DFT results

We ran HSE06+D3(BJ) on monoclinic BiS2 (C2/m) (-0.8% [001] uniaxial strain) and found that its calculated E_g (direct) is 1.916 eV.
When Fe2PdNi5 (Pbam) (-1% biaxial strain in the (001) plane) is calculated with PBEsol+DMFT, the calculated band-gap energy is 0.00 eV.
When ferroelectric LiTaO3 (R3c) (+1.12% shear strain between [0001] and [11-20]) is calculated with HSE, the calculated band-gap energy is 5.29 eV. Experiment gives unstrained LiTaO3 (R3c) a band gap of 4.8 eV.
When orthorhombic MgMnO3 (Cmcm) is calculated with SevenNet-0 (machine-learned potential) (remark: not the ground state; without LO-TO splitting), the top zone-centre optical mode is 620 cm^-1.
We ran PET-MAD-S 1.6 (machine-learned potential) on Pd (+1.5% biaxial strain parallel to (111)) and found that its cell volume per atom is 15.1 Å³/atom. When unstrained Pd (Fm-3m) is measured, the volume is 14.71 Å³/atom (diffraction).
When CaAuGa6 (P4/mmm) is calculated with vdW-DF3-opt2, the DOS within ~0.2 eV of E_F is 0.306 states/eV per atom.
We ran PBEsol+DMFT on tetragonal Ga5Mn2 (P4/mbm) ((001) biaxial strain, ε_∥ = -4.5%, ε_⊥ = 0) and found that its calculated band-gap energy is 0.00 eV.
We ran rVV10 on orthorhombic BrNiO (Pmmn) (using the TiOBr cell parameters) and found that its net magnetic moment μ is 0.30 μB per atom.
When Mn4CoCu7Al4 (P-43m) is calculated with TM, the DOS within ~0.4 eV of E_F is 0.429 states/eV per atom, the spin polarization near the Fermi level is -20.06 % and the max. atomic spin moment m_s is 3.346 Bohr magnetons.
We ran PET-OMAD-S (machine-learned potential) on tetragonal TeV3 (I-42m) and found that its B_0 is 162 GPa.
When rhombohedral ordered Mg0.25Hg0.75S0.5Se0.5 (R-3m) is calculated with SevenNet-l3i5 (machine-learned potential), the lowest optical phonon frequency at Γ (imaginary shown as negative) is -60.85 cm^-1.
When monoclinic O4RuTa (P2/c) is calculated with GGA-PBEsol, the cell volume per atom is 11.0 Å³/atom.
When orthorhombic Ir2NiOsTa2Zn2 (C222) is calculated with r²SCAN, the a is 5.846 Å, the lattice parameter b is 17.45 Å, the lattice constant c is 6.822 Å, the crystal density is 16.12 g/cm3, the average nearest-neighbor distance is 2.650 Å and the minimum first-shell distance around Zn is 2.636 Å.
We ran r²SCAN on Ru2NiCuAl2 (P4mm) (at 10 GPa) and found that its a is 2.913 Å, its lattice constant c is 17.03 Å, its crystal density is 8.693 g/cm3, its average nearest-neighbor distance is 2.488 Å, its minimum first-shell distance around Ni is 2.426 Å and its maximum first-shell bond length around nickel is 2.913 Å.
We ran r²SCAN on orthorhombic C2N2O (Pbca) and found that its hole effective mass m_h* harmonically averaged over directions is 2.384 m₀.
We ran HSE on orthorhombic Ag3AsS4 (Pmn2_1) (+2.25% [100]/[010] shear strain) and found that its electron effective mass m* is 0.21 m₀.
When trigonal Cu4Ga3Sn3 (P3m1) is calculated with r²SCAN (remark: doubtful), the DOS within ~0.2 eV of E_F is 0.259 states/eV per atom.
When trigonal Al4Co3Ni5 (P3m1) is calculated with r²SCAN, the crystal density is 7.024 g/cm3, the average nearest-neighbor distance is 2.426 Å, the a is 4.007 Å, the lattice constant c is 9.831 Å and the average nearest-neighbor distance at the 11-coordinate Al site is 2.545 Å.
We ran GGA-PBEsol on HfIr5Cd4 (P4/mmm) and found that its cell volume per atom is 16.4 Å³/atom.
We ran PET-MAD-S 1.6 (machine-learned potential) on CuIn3 (Pm-3m) and found that its cell volume per atom is 21.4 Å³/atom.
When LaY2Co4Ga2 (C2/m) is calculated with GGA-PBEsol, the formation energy per atom is -0.38 eV/atom.
We ran GGA-PBEsol on CoNiCu3 (Cm) and found that its cell volume per atom is 10.9 Å³/atom.
We ran SOGGA on rhombohedral LaO6Pb2Ta (R-3) and found that its formation energy per atom is -2.33 eV/atom.
When monoclinic CuTe2V (P2_1/m) (+−+− spin arrangement) is calculated with GGA-PBEsol, the net magnetic moment μ is 0.00 μB per atom.
We ran PET-OMAD-S (machine-learned potential) on trigonal Al2As3Ga4P3 (P3m1) and found that its Hill shear modulus is 39.98 GPa, its Hill Young's modulus E_H is 101.3 GPa, its c11 is 134.6 GPa, its c12 is 46.85 GPa, its c13 is 36.92 GPa and its c33 is 141.5 GPa.
We ran GGA-PBEsol on tetragonal BaIrRhSn2 (P4/nmm) and found that its R at 589 nm is 55.94 %, its 589 nm refractive index is 2.358, its k at 589 nm is 3.183, its 193 nm refractive index is 1.845 and its k at 193 nm is 1.785.
When Cu7Pb (I4/mmm) is calculated with LDA (remark: doubtful: it includes the strain energy of another functional's geometry), the formation energy per atom is 0.19 eV/atom.
We ran LDA on monoclinic ordered Cu2HfSe2.5S0.5 (Pm) and found that its calculated band-gap energy is 0.25 eV.
We ran r2SCAN0+SOC on rhombohedral ordered Ga0.375Al0.625As0.375Sb0.625 (R3m) and found that its calculated band-gap energy is 1.03 eV.
When trigonal CCrMo (P3m1) is calculated with GGA-PBEsol, the DOS within ~0.2 eV of E_F is 0.678 states/eV per atom.
When tetragonal ordered Sr2Zn0.5Cd0.5Pb2OS6 (P-4) is calculated with r2SCAN+rVV10, the formation energy per atom is -1.22 eV/atom.
We ran optB86b-vdW on CaWMnP2 (I-4m2) and found that its calculated band-gap energy is 0.00 eV.